DFT results

MACE-MPA-0 (machine-learned potential) run on Ga3SbN4 in #8 (remark: doubtful: the cell is unstable against strain in DFT) finished: shear modulus (VRH average) = 40.76 GPa, aggregate Young's modulus Y (VRH) = 108.3 GPa, Poisson's ratio from the Hill-averaged bulk and shear moduli = 0.328, polycrystalline longitudinal sound velocity = 5.163 km/s, polycrystalline transverse sound velocity = 2.612 km/s, Debye characteristic temperature from elastic data = 366.6 K
PET-OMat-S (machine-learned potential) run on TaZr2P3 in #139 finished: shear modulus (VRH average) = 70.37 GPa, aggregate Young's modulus Y (VRH) = 182.2 GPa, elastic stiffness constant C11 = 233.7 GPa, elastic stiffness constant C12 = 156.0 GPa, elastic stiffness constant C13 = 50.17 GPa, elastic stiffness constant C33 = 348.9 GPa
SevenNet-0 (machine-learned potential) run on Ni2CoPd in P-6m2 finished: shear modulus (VRH average) = 61.14 GPa, aggregate Young's modulus Y (VRH) = 166.1 GPa, elastic stiffness constant C11 = 286.2 GPa, elastic stiffness constant C12 = 184.2 GPa, elastic stiffness constant C13 = 110.6 GPa, elastic stiffness constant C33 = 374.0 GPa
MACE-MPA-0 (machine-learned potential) run on ordered NaTa0.5Nb0.5O3 in #146 finished: shear modulus (VRH average) = 57.65 GPa, aggregate Young's modulus Y (VRH) = 147.4 GPa, elastic stiffness constant C11 = 208.4 GPa, elastic stiffness constant C12 = 68.79 GPa, elastic stiffness constant C13 = 64.18 GPa, elastic stiffness constant C33 = 186.7 GPa
MEAM (force field) run on Pd in Fm-3m finished: shear modulus (VRH average) = 49.76 GPa, aggregate Young's modulus Y (VRH) = 137.6 GPa, elastic stiffness constant C11 = 234.7 GPa, elastic stiffness constant C12 = 176.8 GPa, elastic stiffness constant C44 = 71.53 GPa, Poisson's ratio from the Hill-averaged bulk and shear moduli = 0.383 [experiment: shear modulus = 43 GPa (polycrystal, coarse-grained, fully dense), Young's modulus = 117 GPa (99.5% purity), C11 = 227.1 GPa (single crystal, 300 K), C12 = 176.1 GPa (0 K, adiabatic), C44 = 71.73 GPa (cubic, single crystal, 300 K), Poisson's ratio = 0.372]
PET-OMat-S (machine-learned potential) run on Ba2FeTeO6 in #225 finished: shear modulus (VRH average) = 33.27 GPa, aggregate Young's modulus Y (VRH) = 90.73 GPa, elastic stiffness constant C11 = 123.4 GPa, elastic stiffness constant C12 = 104.5 GPa, elastic stiffness constant C44 = 71.65 GPa, Poisson's ratio from the Hill-averaged bulk and shear moduli = 0.363
SevenNet-l3i5 (machine-learned potential) run on wurtzite mercury telluride, lattice fixed to that of CdTe finished: shear modulus (VRH average) = 10.88 GPa, aggregate Young's modulus Y (VRH) = 29.67 GPa, elastic stiffness constant C11 = 49.76 GPa, elastic stiffness constant C12 = 31.75 GPa, elastic stiffness constant C13 = 24.63 GPa, elastic stiffness constant C33 = 64.17 GPa [experiment: unstrained HgTe (F-43m): shear modulus = 14.7 GPa, Young's modulus = 39.4 GPa (290 K, Hill average from single-crystal stiffnesses)]
MACE-MPA-0 (machine-learned potential) run on CrCoF2Cl2 in #65 finished: shear modulus (VRH average) = 25.60 GPa, aggregate Young's modulus Y (VRH) = 67.13 GPa
SevenNet-0 (machine-learned potential) run on CoNi2Sn6 in I4/mmm finished: shear modulus (VRH average) = 19.93 GPa, aggregate Young's modulus Y (VRH) = 55.35 GPa, elastic stiffness constant C11 = 109.2 GPa, elastic stiffness constant C12 = 76.62 GPa, elastic stiffness constant C13 = 64.41 GPa, elastic stiffness constant C33 = 118.0 GPa
PET-OMat-S (machine-learned potential) run on RuNi3Si4 in #146 finished: shear modulus (VRH average) = 72.37 GPa, aggregate Young's modulus Y (VRH) = 193.7 GPa, elastic stiffness constant C11 = 282.0 GPa, elastic stiffness constant C12 = 155.4 GPa, elastic stiffness constant C13 = 149.2 GPa, elastic stiffness constant C33 = 324.0 GPa
SevenNet-l3i5 (machine-learned potential) run on BiRuAl2O6 in #146 finished: shear modulus (VRH average) = 72.84 GPa, aggregate Young's modulus Y (VRH) = 190.2 GPa, elastic stiffness constant C11 = 300.6 GPa, elastic stiffness constant C12 = 151.0 GPa, elastic stiffness constant C13 = 94.74 GPa, elastic stiffness constant C33 = 222.3 GPa
MACE-MPA-0 (machine-learned potential) run on CdCu3SnSiO8 in #160 finished: shear modulus (VRH average) = 29.67 GPa, aggregate Young's modulus Y (VRH) = 82.19 GPa, elastic stiffness constant C11 = 177.8 GPa, elastic stiffness constant C12 = 120.0 GPa, elastic stiffness constant C13 = 94.67 GPa, elastic stiffness constant C33 = 130.1 GPa
r²SCAN run on CaMg2Sb2 in #164, lattice fixed to that of CaMg2Bi2 finished: shear modulus (VRH average) = 26.01 GPa, aggregate Young's modulus Y (VRH) = 62.51 GPa, elastic stiffness constant C11 = 74.21 GPa, elastic stiffness constant C12 = 21.55 GPa, elastic stiffness constant C13 = 14.96 GPa
MACE-MPA-0 (machine-learned potential) run on Fe2PtCo in #47 finished: shear modulus (VRH average) = 69.36 GPa, aggregate Young's modulus Y (VRH) = 185.6 GPa
PET-MAD-S 1.6 (machine-learned potential) run on Pb2CGe in #8 finished: shear modulus (VRH average) = 14.70 GPa, aggregate Young's modulus Y (VRH) = 40.05 GPa
SevenNet-0 (machine-learned potential) run on B1 rubidium fluoride finished: shear modulus (VRH average) = 12.60 GPa, aggregate Young's modulus Y (VRH) = 32.42 GPa, elastic stiffness constant C11 = 44.16 GPa, elastic stiffness constant C12 = 15.80 GPa, elastic stiffness constant C44 = 11.65 GPa, Poisson's ratio from the Hill-averaged bulk and shear moduli = 0.286 [experiment: shear modulus = 12.84 GPa (NaCl structure, polycrystal, 298 K, Voigt-Reuss-Hill average of single-crystal constants, from single-crystal elastic constants), Young's modulus = 33.35 GPa (NaCl structure, polycrystal, 298 K, Voigt-Reuss-Hill average of single-crystal constants, from single-crystal elastic constants), C11 = 57 GPa (rock salt, single crystal), C12 = 12.5 GPa (rock salt, single crystal), C44 = 9.65 GPa, Poisson's ratio = 0.303 (rock salt, single crystal, 300 K, Hill average from single-crystal constants, ultrasonic pulse)]